Simulation summary

Q: What does PBEsol give for MnFeTe$_2$(10$\bar{1}$0) surface (space group P$\bar{3}$m1, trigonal) (3.5 Å thick film)?
A: The surface energy is 0.74 J/m².

Q: What does r2SCAN give for a neutral Si$_\text{Ge}$ center in W$_2$GeSi$_3$ (space group P2/m, monoclinic) (pure-element reservoirs, 24-atom supercell)?
A: The formation energy is -0.70 eV.

Q: What does LDA give for ZrSnSe$_4$ (space group P2/m, monoclinic) (remark: doubtful: it includes the strain energy of another functional's geometry)?
A: The formation energy is -0.78 eV per atom.

In experiments on ZrS2 (P-3m1), the ionisation energy is 6.9 eV (single crystal, (001) face, photoemission threshold).
Task: estimate the PBEsol result for zirconium disulphide(010) surface (space group P2$_1$/c, monoclinic) (9.5 Å thick film).
Answer: ionization energy 4.14 eV

Q: What does PET-OMat-S (machine-learned potential) give for molybdenum tetraboride(110) surface (space group Immm, orthorhombic) (10.2 Å thick film)?
A: The surface energy is 1.86 J/m².

Task: estimate the PBE result for Rh$_2$CdGe$_3$ (space group Fmm2, orthorhombic).
Answer: volume 17.0 Å³ per atom

Q: What does PBEsol give for a two-dimensional structure of Sn$_3$ZnO$_4$ (remark: doubtful)?
A: The ionization energy is 4.96 eV.

Task: estimate the r2SCAN+rVV10 result for MoTaTe$_4$ (space group P$\bar{6}$m2, hexagonal).
Answer: density of states within about 0.4 eV of the Fermi level 0.406 states/eV per atom

Q: What does PET-OMat-S (machine-learned potential) give for a neutral N$_\text{P}$ center in B$_2$NP (space group P3m1, trigonal) (pure-element reservoirs, 36-atom supercell)?
A: The formation energy is -1.76 eV.

Q: What does r2SCAN give for a Pb$_\text{In}$ center in body-centered tetragonal indium metal (1 in every 27 substituted)?
A: The lattice constant a is 3.359 Å, the lattice constant c is 4.676 Å, the mean distance from the doped site to its 12 nearest neighbours is 3.371 Å and the change in volume per atom is 0.692 %.

Task: estimate the r2SCAN result for an As$_\text{Si}$ center in Pt$_3$PdSi$_2$ (space group C222, orthorhombic) (x_As = 25%).
Answer: density of states within about 0.4 eV of the Fermi level 0.285 states/eV per atom

Task: estimate the PET-MAD-S 1.6 (machine-learned potential) result for a neutral Ca$_\text{Ag}$ center in CaAg$_2$P$_2$ (space group I4/mmm, tetragonal) (pure-element reservoirs, 25-atom supercell).
Answer: formation energy -1.12 eV

When In2O3 (Ia-3) is measured, the ionisation energy is 8.15 eV.
Q: What does PBEsol give for rh-diindium trioxide(0001) surface (4.8 Å thick film)?
A: The ionization energy is 5.67 eV.

Experimentally, MgO (Fm-3m) has a band gap of 7.8 eV.
Task: estimate the PBE result for B3 magnesium monoxide.
Answer: calculated band gap 3.82 eV

Q: What does r2SCAN give for Mo$_4$SSe$_4$Te$_3$ (space group Pm, monoclinic) (remark: doubtful: it includes the strain energy of another functional's geometry)?
A: The formation energy is -0.60 eV per atom.

Q: What does MACE-MPA-0+D3(BJ) (machine-learned potential) give for antifluorite dilithium sulfide(111) surface (space group Fm$\bar{3}$m, cubic) (16.5 Å thick film)?
A: The surface energy is 0.64 J/m².

Q: What does PET-OMat-S (machine-learned potential) give for LaFe$_2$Ir$_2$As$_{12}$ (space group C2/m, monoclinic)?
A: The bulk modulus is 120 GPa.

Q: What does PBE+D3(BJ) give for a two-dimensional structure of yttrium trichloride (space group C2/m, monoclinic) (1L nanosheet)?
A: The electron effective mass is 1.62 electron masses.

Q: What does SevenNet-l3i5 (machine-learned potential) give for a neutral V$_\text{O}$ center (next to 1 Sc, 1 Ta and 1 Y) in YScTa$_2$O$_8$ (space group P2, monoclinic) (pure-element reservoirs, 24-atom supercell)?
A: The formation energy is 6.85 eV.

Experimentally, SiO2 (amorphous) has an ionisation energy of 9.4 eV.
Task: estimate the PBE+D3(BJ) result for silicon(IV) oxide(100) surface (space group Pna2$_1$, orthorhombic) (10.2 Å thick film).
Answer: ionization energy 6.88 eV

Q: What does PBEsol give for O substituting for F in cubic perovskite CsCdF3 (space group Pm-3m) (4.17% O)?
A: The net spin moment of the cell is 1 μB and the largest spin moment on one atom is 0.765 μB.

Task: estimate the PBE+D3(BJ) result for a two-dimensional structure of InGa$_3$Se$_4$ (space group Cm, monoclinic) (1L nanosheet).
Answer: mean distance to the nearest neighbour 2.493 Å, height between the outermost atoms 5.105 Å, lattice constant a 3.831 Å and lattice constant b 6.643 Å

Task: estimate the PBEsol result for TiNbCN(110) surface (space group P4/mmm, tetragonal) (4.3 Å thick film).
Answer: density of states within about 0.2 eV of the Fermi level 0.406 states/eV per atom

Task: estimate the PBE result for the (001) surface of NaSb (space group P21/c) (11.2 Å film).
Answer: surface energy 0.18 J/m²

Q: What does MACE-MPA-0 (machine-learned potential) give for LaPd$_2$Zn (space group P6$_3$/mmc, hexagonal)?
A: The volume is 20.9 Å³ per atom.

Q: What does PBE give for TiMoN(100) surface (space group I$\bar{4}$m2, tetragonal) (8.5 Å thick film)?
A: The surface energy is 1.78 J/m².

Task: estimate the PBE+D3(BJ) result for a two-dimensional structure of cadmium diiodide (space group R3m, rhombohedral) (3-layer stack).
Answer: cleavage energy 0.21 J/m²

Task: estimate the rVV10 result for a two-dimensional structure of MgSn$_5$O$_6$ (space group Pmm2, orthorhombic) (1L nanosheet) (remark: doubtful: it relaxed to a cell whose proportions differ from the given one's by over 8%).
Answer: formation energy -1.49 eV per atom

Task: estimate the PBE result for HfZr$_2$TiO$_8$ (space group I$\bar{4}$2m, tetragonal).
Answer: formation energy -3.35 eV per atom

Q: What does PBE give for a P$_\text{Te}$ center (site 2 of 3) in Cd$_2$Zn$_4$S$_3$Te$_3$ (space group Cm, monoclinic) (1 in every 9 substituted) (remark: doubtful)?
A: The substitution energy is 0.86 eV.

Q: What does r2SCAN give for In4Sb2AsP (space group P-42m) (remark: doubtful: it includes the strain energy of another functional's geometry)?
A: The formation energy is -0.27 eV per atom.

Q: What does r2SCAN give for Ga$_2$NAs(11$\bar{2}$0) surface (space group P3m1, trigonal) (3.6 Å thick film)?
A: The ionization energy is 5.54 eV.